DFT results

At the r²SCAN level, damiaoite (PtIn₂) shows a V/N of 21.9 A^3/atom. In the lab, it shows a volume of 21.37 Å³/atom (diffraction).